[MACE-MPA-0 (machine-learned potential)] CuBiSeTe (No. 166) (remark: without LO-TO splitting): highest zone-center phonon = 169 cm⁻¹
[PBEsol] BaCrF6 (R-3m), +0.5% biaxial strain in the (0001) plane (remark: without LO-TO splitting): highest zone-center phonon = 601 cm⁻¹
[PBEsol] Zn2CdMgS4 (No. 156) (remark: without LO-TO splitting): highest zone-center phonon = 377 cm⁻¹
[PBEsol] Sn3CoRe2 (No. 65), with the lattice vectors of Mn2CoSn3 (remark: without LO-TO splitting): highest zone-center phonon = 288 cm⁻¹
[PET-MAD-S 1.6 (machine-learned potential)] PtNb2 (No. 140), pressurized to 6 GPa (remark: without LO-TO splitting): highest zone-center phonon = 278 cm⁻¹
[PBEsol] AlGa3PAs3 (No. 25) (remark: without LO-TO splitting): highest zone-center phonon = 412 cm⁻¹
[PBEsol] TaHf (No. 227), with the lattice vectors of HfW (remark: without LO-TO splitting): highest zone-center phonon = 164 cm⁻¹
[HSE06] hexagonal FeGe (No. 191), -1.2% axial strain in the [1-100] direction (remark: without LO-TO splitting): highest zone-center phonon = 315 cm⁻¹; vs experiment: unstrained FeGe (cubic B20, P213): highest zone-centre phonon 290 cm⁻¹ (single crystal, far-infrared reflectivity)
[r2SCAN] PbCs2Br6 (No. 225) (remark: without LO-TO splitting): highest zone-center phonon = 169 cm⁻¹
[LDA] WPtCaO6 (No. 149), with the lattice vectors of SrPtWO6 (remark: without LO-TO splitting): highest zone-center phonon = 733 cm⁻¹
[MACE-MPA-0 (machine-learned potential)] TiHfAl4O10 (No. 38) (remark: without LO-TO splitting): highest zone-center phonon = 841 cm⁻¹
[PET-OMAD-S (machine-learned potential)] RhMo2Nb (No. 40) (remark: without LO-TO splitting): highest zone-center phonon = 273 cm⁻¹
[r2SCAN+D4] LaLuCu2O2Se2 (P4mm), +1% biaxial strain in the (100) plane (remark: without LO-TO splitting): highest zone-center phonon = 497 cm⁻¹
[SevenNet-0+D3(BJ) (machine-learned potential)] GaLaOSe2 (No. 39) (remark: without LO-TO splitting): highest zone-center phonon = 440 cm⁻¹
[CAM-B3LYP] NaHS (No. 11), with the lattice vectors of NaHSe (remark: without LO-TO splitting): highest zone-center phonon = 2706 cm⁻¹
[PBEsol] SnAg7 (No. 225) (remark: without LO-TO splitting): highest zone-center phonon = 172 cm⁻¹